Simulation summary

1. Co8GeSi7 [R3], +3.6% shear strain between [0001] and [1-100]: MACE-MPA-0 (machine-learned potential) strain energy 5.370 meV per atom, shearing stress 4.340 GPa
2. ordered ZnS0.375Se0.625 [R3m]: LDA volume 20.4 Å3/atom
3. Nb4CN3 [Cmmm]: LAK (remark: doubtful: it includes the strain energy of another functional's geometry) E_f -0.98 eV per atom
4. ordered Mg0.5Zn0.5O [P4/mmm], +1.5% biaxial strain in the (001) plane: PBEsol static k value 18.6
5. PtIr3Ge4 [Pm]: PET-OMat-S (machine-learned potential) B_0 164 GPa
6. L12 PtCu3: CHGNet 0.3.0 (machine-learned potential) (remark: without LO-TO splitting) maximum zone-center phonon frequency (no LO-TO splitting) 182 cm^-1
7. copper bismuth oxide (CuBiO2) [R-3m], on the lattice of NaBiO2: r2SCAN (remark: doubtful) density of states N(E) averaged over approximately E_F ± 0.2 eV 0.112 states/eV per atom
8. mercury telluride [P3221], +2% biaxial strain in the (0001) plane: PBE softest optical mode frequency at q = 0 (negative if unstable) 17.93 cm^-1
9. ordered Ta0.25Nb0.75O2 [Cmmm], -1% uniaxial strain along [001]: PBEsol volume 11.6 Å3/atom
10. copper indium scandium oxide (Cu2InScO4) [P-3m1]: PET-OMat-S (machine-learned potential) volume 13.6 Å3/atom
11. wurtzite Si0.5Ge0.5: LDA (remark: doubtful: it includes the strain energy of another functional's geometry) energy difference ΔE with respect to the Pmna phase 14.38 meV per atom
12. lead metastannate [P4mm]: r²SCAN+rVV10 computed energy gap 2.10 eV; vs experiment: PbSnO3 (Fd-3m): band gap = 2.8 eV (powder, UV-vis diffuse reflectance)
13. Mo3Mn3IrAu [Pm]: PBE density of states N(E) averaged over approximately E_F ± 0.2 eV 1.061 states/eV per atom
14. TaMoSSe3 [P3m1], -0.5% biaxial strain in the (0001) plane: PBE+D3(BJ) density of states N(E) averaged over approximately E_F ± 0.2 eV 0.442 states/eV per atom, strain energy 0.781 meV per atom, average in-plane normal stress (+ tensile, − compressive) -1.133 GPa
15. NbReS2Se2 [R3m], at 3 GPa: PBE+D3(BJ) volume 17.7 Å3/atom
16. RuSi2 [I4/mmm]: SevenNet-0 (machine-learned potential) (remark: doubtful: it relaxed to a cell whose proportions differ from the given one's by over 8%) E_f -0.41 eV per atom; vs experiment: RuSi2 (phase not stated): formation enthalpy = -0.231 eV/atom (298 K)